Computed values

At the G0W0 with the Bethe-Salpeter equation (from r²SCAN) level, orthorhombic GaMgF5 in C222_1 shows a G0W0-BSE energy of the first direct exciton of 9.52 eV and a calculated electron–hole binding energy counted in the optical gap E_opt of 1.64 eV.

According to r2SCAN, orthorhombic Nb2Ba2TeO10 in Pbca has a G-modulus of 45 GPa and an elastic modulus of 115 GPa.

At the PBEsol+DMFT at 600 K with a fixed double counting, paramagnetic level, L12 FeNi3 in Pm-3m shows a band gap of the paramagnetic state from DMFT of 0.0 eV, a largest equal-time local moment along one axis in DMFT of 2.78 μB and a long-lived local magnetic moment (DMFT) of 2.56 μB.

At the r²SCAN+rVV10 level, a (100) slab of monoclinic CaLi2I4 in C2/m shows a surface energy γ of 0.15 J m⁻².

At the r²SCAN+rVV10 level, monoclinic InRb2Ge4As7 in Cm shows a calculated VBM–CBM gap of 0.00 eV.

According to r²SCAN+rVV10, orthorhombic InNaTe2 in Ibam (spin polarization neglected) has a ΔHf of -0.73 eV atom⁻¹.

At the r2SCAN level, a (10-11) slab of rhombohedral Co15Fe2La2 in R-3m shows a surface energy γ of 1.65 J m⁻².

According to r2SCAN, monoclinic Ru2Bi5O12 in C2/m has a K0 of 118 GPa.

At the r2SCAN level, orthorhombic AlPt4Fe3 in Pmmm shows a net magnetic moment μ of 1.33 μB per atom.

According to PBEsol, a (021) slab of delta-Ni3Sb (spin polarization neglected) has a surface energy γ of 1.49 J m⁻².

According to r²SCAN+rVV10, tetragonal Sr2OTe in P4/nmm has a net magnetic moment μ of 0.00 μB per atom.

According to r²SCAN+rVV10, orthorhombic CuSbS in Pnma has a ΔHf of -0.19 eV atom⁻¹.

According to r2SCAN, a (113) slab of orthorhombic KClO2 in Cmcm (remark: may be polar) has a surface energy γ of 0.34 J m⁻².

At the HSE06 level, trigonal ordered MoTe0.5S1.5 in P3m1 shows a calculated minimum direct band gap of 1.14 eV and a calculated Eg^SOC of 0.56 eV.

According to HSE06, orthorhombic MgSiN2 has a calculated minimum direct band gap of 5.98 eV. Experiment gives MgSiN2 (Pna21) a smallest direct gap of 6.35 eV (film, optical transmittance).

At the r2SCAN level, tetragonal AlKH4 in P4/mmm shows a ΔHf of -0.24 eV atom⁻¹. In experiments on AlKH4 (Pnma), the formation enthalpy is -183.7 kJ/mol (single crystal, 298 K).

According to r²SCAN+U+rVV10, CaCo4(TeO3)4Cl2 in C2/c has a mean atomic volume of 15.5 Å^3/atom. When CaCo4(TeO3)4Cl2 (C2/c) is measured, the volume is 15.96 Å³/atom (296 K, diffraction).

At the r2SCAN level, antifluorite Rb2Se shows a ΔHf of -1.26 eV atom⁻¹.

At the r2SCAN level, hexagonal Ni3Si in P6_3/mmc shows a ΔHf of -0.41 eV atom⁻¹. Experimentally, Ni3Si (Pm-3m) has a formation enthalpy of -149 kJ/mol (298 K).

At the r2SCAN level, the (11-1) surface of Ba8Bi4O17 in Cm (remark: perhaps lowered by a distortion) shows a surface energy γ of 0.68 J m⁻².

According to r²SCAN+rVV10, a (0001) slab of trigonal Bi2BaO6 in P-31m has an ionization energy of 5.21 eV.

According to the RPA on formation and cohesion (on r²SCAN's orbitals), cubic AlTe in Fm-3m has a RPA cohesive energy of 3.03 eV atom⁻¹ and an ACFDT-RPA formation energy of -0.313 eV atom⁻¹.

According to r2SCAN, orthorhombic ThHo2 in Immm has a ratio of the DOS at EF to the average DOS on the emptier side of 1.209 and an average electronic DOS on the emptier side of EF of 1.20 per eV per atom.

At the r2SCAN level, tetragonal Ni2Ba3O6 in I4/mmm shows a K0 of 104 GPa.

At the r2SCAN level, a (011) slab of orthorhombic ZrAsTe in Immm shows a surface energy γ of 0.35 J m⁻².

At the r2SCAN level, a (041) slab of orthorhombic Ga5Ni3Zr2 in Cmc2_1 (spin polarization neglected) shows a surface energy γ of 1.69 J m⁻².

According to r²SCAN with spin-orbit coupling, self-consistent, orthorhombic Ni2Mn in Cmmm has a self-consistent r2SCAN magnetocrystalline anisotropy constant K of 0.233 MJ/m³ and a magnetocrystalline anisotropy energy (MAE) per magnetic atom from self-consistent r²SCAN calculations of 0.017 meV.

At the HSE06 level, cubic BeZn3Se4 in P-43m shows a calculated minimum direct band gap of 3.05 eV.

At the r2SCAN level, Ca2Ni3P4 in P-4m2 shows a G-modulus of 75 GPa and an elastic modulus of 186 GPa.

At the r2SCAN level, tetragonal Gd2O2Te in I4/mmm shows a net magnetic moment μ of 0.00 μB per atom.

At the HSE06 level, beta-AlNaO2 shows a calculated minimum direct band gap of 5.74 eV.

At the diffusion Monte Carlo on cohesion (with LDA's fixed nodes, against r²SCAN) level, orthorhombic ordered MgTe0.2Se0.8 in Immm shows a ΔE_coh (DMC − DFT) of 0.02 eV atom⁻¹.